Simulation summary

compound	symmetry	case	measured	theory	remark	result
ordered SnS0.5Se1.5	P3m1	-	-	DFT-LDA	-	calculated E_g 0.4 eV
Ni1 Pt1	I41/amd	constrained to the NiCu lattice	-	GGA-PBE	doubtful	density of states N(E) averaged over approximately E_F ± 0.2 eV 1.516 states/eV per atom
SrAuSi3	I4mm	+2.25% biaxial strain in the (001) plane, other dimensions held	-	GGA-PBEsol	without LO-TO splitting	highest optical phonon frequency at Γ 339 cm-1
S2 Se2 Sn1 V1	P3m1	+1.6% biaxial strain parallel to (0001), zero out-of-plane strain	-	DFT-LDA	-	net magnetic moment μ 0.2 μB per atom
Al4 Co1 Cu1	I422	-	-	MACE-MPA-0 (machine-learned potential)	-	E_form -0.3 eV/atom
Ir2 Nb1 O8 Ru1	Imm2	-	-	SevenNet-l3i5 (machine-learned potential)	-	bulk modulus 234 GPa
Al6P5N	P31m	+1.2% biaxial strain in the (0001) plane	-	GGA-PBEsol	-	V/N 19 Å³/atom
3R-MoS2	-	under biaxial strain of -0.5% in the (0001) plane	unstrained MoS2 (2H, P63/mmc): hole mass = 0.8 m_e (in the basal plane, 20 K, ARPES)	non-SCC DFTB+LJ (tight binding)	-	harmonic average of the effective mass of holes over crystal directions 0.678 mₑ